Computed values

## ordered CdTe₀.₂₅Se₀.₇₅ (P-43m), neutral vacant tellurium site (VTe), 32-atom host supercell
HSE06@PBE results
calculated max. energy gap near EF: 1.886 eV
calculated E_LUMO − E_HOMO: 1.886 eV

## InGa₂N₃ (P3m1)
B3LYP results
calculated max. energy gap near EF: 1.755 eV
calculated E_LUMO − E_HOMO: 1.755 eV

## Cu2O (P42/nnm), neutral O vacancy, under +0.8% of biaxial strain in the (001) plane, 24-atom cell
DFT-HSE06 results
calculated max. energy gap near EF: 2.169 eV
calculated E_LUMO − E_HOMO: 2.169 eV
lab value: undoped Cu2O (Pn-3m): band gap 2.1 eV (direct)

## cadmium selenite (CdSeO₃) (Pnma), antimony on the selenium site (SbSe), doped with 25% antimony
HSE06@PBE results
calculated max. energy gap near EF: 2.398 eV
calculated E_LUMO − E_HOMO: 1.048 eV
total spin moment ms of the cell: 1 Bohr magnetons
maximum local spin moment: 0.207 Bohr magnetons

## InAlPAs (R3m), Pb substituting for Al, 1 in 7
PBE+D3(BJ) results
calculated max. energy gap near EF: 0.699 eV
calculated E_LUMO − E_HOMO: 0.000 eV

## WMoS2Se2 (P3m1), P substituting for S (next to 3 Mo), under -1.5% of biaxial strain in the (0001) plane, 1 in 8
GFN1-xTB (tight binding) results
calculated max. energy gap near EF: 0.616 eV
calculated E_LUMO − E_HOMO: 0.000 eV
lab value: WMoS2Se2 (alloy, P63/mmc): optical gap 1.74 eV (nanostructure, UV-Vis absorbance)

## MgCdSSe (P3m1), neutral vacant cadmium site (VCd), 36-atom host supercell
DFT-PBEsol results
calculated max. energy gap near EF: 1.692 eV
calculated E_LUMO − E_HOMO: 0.000 eV

## ordered Ge₁.₅Si₁.₅N₄ (R3), neutral antisite silicon on the germanium sublattice (SiGe), 28-atom host supercell
DFT-r2SCAN results
calculated max. energy gap near EF: 3.604 eV
calculated E_LUMO − E_HOMO: 3.604 eV

## Si₆GeC₅ (P31m)
DFT-PBE results
calculated max. energy gap near EF: 1.536 eV
calculated E_LUMO − E_HOMO: 1.536 eV

## silicon (Si) (I4₁/amd), substitutional arsenic atom (AsSi), -0.8% biaxial strain in the (001) plane, 1/32 doping
DFT-PBE results
calculated max. energy gap near EF: 0.437 eV
calculated E_LUMO − E_HOMO: 0.000 eV
lab value: undoped Si (diamond, Fd-3m): band gap 1.14 eV (298 K)

## CdZn₂S₃ (P3m1), neutral vacant sulfur site (VS) (next to 3 Cd and 1 Zn), 24-atom host supercell
PBE0@PBE results
calculated max. energy gap near EF: 3.051 eV
calculated E_LUMO − E_HOMO: 3.051 eV

## rhombohedral lanthanum chromite, neutral lithium interstitial (Liᵢ), 30-atom host supercell
vdW-DF results
calculated max. energy gap near EF: 1.438 eV
calculated E_LUMO − E_HOMO: 0.000 eV
lab value: undoped LaCrO3 (orthorhombic, Pnma): optical gap 3.4 eV (optical measurement)

## zinc-blende ZnS (F-43m), neutral Zn interstitial, 32-atom cell
DFT-PBE results
calculated max. energy gap near EF: 1.497 eV
calculated E_LUMO − E_HOMO: 0.746 eV
lab value: undoped ZnS (sphalerite, F-43m): band gap 3.6 eV (at Γ)

## ordered Ge₀.₅Si₀.₅O₂ (C222₁), neutral vacant silicon site (VSi), 24-atom host supercell
HSE06@PBE results
remark: doubtful
calculated max. energy gap near EF: 2.830 eV

## Al2Ga3As5 (Cm), Ti substituting for Al (site 2 of 2), 1 in 6
DFT-PBE results
remark: doubtful: the moment doesn't fit the electron count, so bands are partly filled on this k-mesh
calculated max. energy gap near EF: 0.493 eV
calculated E_LUMO − E_HOMO: 0.000 eV
lab value: Al0.40Ga0.60As (alloy, F-43m): band gap 1.92 eV (film, 296 K, band-edge photoluminescence peak energy, composition by AES)

## Ag3AsS3 (R3c), Si substituting for As, 1 in 4
DFT-PBEsol results
calculated max. energy gap near EF: 0.635 eV
calculated E_LUMO − E_HOMO: 0.000 eV
lab value: undoped Ag3AsS3 (R3c): band gap 2.0 eV (approximate)

## LaSi₂TaO₈ (I-4m2), neutral vacant oxygen site (VO) (site 1 of 2), 36-atom host supercell
DFT-PBEsol results
calculated max. energy gap near EF: 1.521 eV
calculated E_LUMO − E_HOMO: 1.521 eV

## tetragonal tungsten trioxide (P4/ncc), nitrogen on the oxygen site (NO) (next to 1 W), doped with 4.17% nitrogen
DFT-PBEsol results
remark: doubtful: the cells may differ in a second way, such as a distortion that only some of them made, so their differences needn't come from the stated change
calculated max. energy gap near EF: 0.460 eV
lab value: undoped WO3 (monoclinic, P21/c): band gap 2.61 eV (powder, UV-vis diffuse reflectance)

## ordered MoSe₀.₅Te₁.₅ (P3m1), antimony on the tellurium site (SbTe) (site 2 of 3), doped with 8.33% antimony
DFT (LDA) results
calculated max. energy gap near EF: 0.363 eV
calculated E_LUMO − E_HOMO: 0.000 eV

## ordered KCl₀.₆Br₀.₄ (C2/m), neutral vacant bromine site (VBr), 30-atom host supercell
HSE06@PBE results
calculated max. energy gap near EF: 4.353 eV
calculated E_LUMO − E_HOMO: 0.430 eV
total spin moment ms of the cell: 1 Bohr magnetons
maximum local spin moment: 0.006 Bohr magnetons

## GaS (R-3m), neutral S interstitial, under +2.4% of biaxial strain in the (0001) plane, 52-atom cell
HSE03 results
calculated max. energy gap near EF: 1.635 eV
calculated E_LUMO − E_HOMO: 1.635 eV
lab value: GaS (3-layer polytype, R-3m): band gap 2.55 eV (film, room-temperature photoluminescence)

## Ga₂AlN₃ (Immm), cadmium on the gallium site (CdGa), 1/10 substitution
DFT-PBE results
calculated max. energy gap near EF: 1.337 eV
calculated E_LUMO − E_HOMO: 0.000 eV
lab value: Ga2AlN3 (alloy, P63mc): band gap 4.09 eV (film, photoluminescence peak)

## BaSrHf2O6 (Cmmm)
r2SCANh results
calculated max. energy gap near EF: 5.009 eV
calculated E_LUMO − E_HOMO: 5.009 eV

## ordered Ga₀.₇₅Al₀.₂₅N (Cmm2), neutral antisite gallium on the aluminum sublattice (GaAl), +1% biaxial strain in the (110) plane, 32-atom supercell
DFT (LDA) results
calculated max. energy gap near EF: 2.229 eV
calculated E_LUMO − E_HOMO: 2.229 eV
lab value: Ga0.75Al0.25N (alloy, amorphous): optical gap 4.1 eV (film, from transmission cutoff near 300 nm, UV-visible transmission)

## magnesium orthosilicate (Mg₂SiO₄) (P-3m1)
PBE0@PBE results
calculated max. energy gap near EF: 7.426 eV
calculated E_LUMO − E_HOMO: 7.426 eV
lab value: Mg2SiO4 (forsterite, Pnma): band gap 7.8 eV

## GeSi3O8 (Pmmm), neutral Si vacancy (site 2 of 3), 36-atom cell
PW91 results
remark: doubtful: the moment doesn't fit the electron count, so bands are partly filled on this k-mesh
calculated max. energy gap near EF: 3.394 eV
calculated E_LUMO − E_HOMO: 0.000 eV

## Al3As2Sb (P3m1)
DFT (LDA) results
calculated max. energy gap near EF: 0.821 eV
calculated E_LUMO − E_HOMO: 0.821 eV

## calcium selenate (CaSeO₄) (I4₁/a), neutral vacant calcium site (VCa), 24-atom host supercell
HSEsol results
calculated max. energy gap near EF: 4.412 eV
calculated E_LUMO − E_HOMO: 0.451 eV
total spin moment ms of the cell: 2 Bohr magnetons
maximum local spin moment: 0.390 Bohr magnetons

## NaH₂N (Fddd), carbon on the nitrogen site (CN), 1/8 substitution
HSEsol results
calculated max. energy gap near EF: 2.964 eV
calculated E_LUMO − E_HOMO: 2.964 eV
total spin moment ms of the cell: 1 Bohr magnetons
maximum local spin moment: 0.403 Bohr magnetons

## potassium chloride (KCl) (Immm), at a (110) biaxial strain of -1%
DFT-PBEsol results
calculated max. energy gap near EF: 5.125 eV
calculated E_LUMO − E_HOMO: 5.125 eV
lab value: unstrained KCl (NaCl type, Fm-3m): band gap 8.5 eV

## gallium arsenide (GaAs)
RPBE results
calculated max. energy gap near EF: 0.697 eV
calculated E_LUMO − E_HOMO: 0.697 eV
lab value: band gap 1.43 eV (sphalerite, at Γ)

## β-silicon nitride
HSE06@PBE results
calculated max. energy gap near EF: 5.810 eV
calculated E_LUMO − E_HOMO: 5.810 eV
lab value: Si3N4 (γ, spinel, Fd-3m): band gap 5.05 eV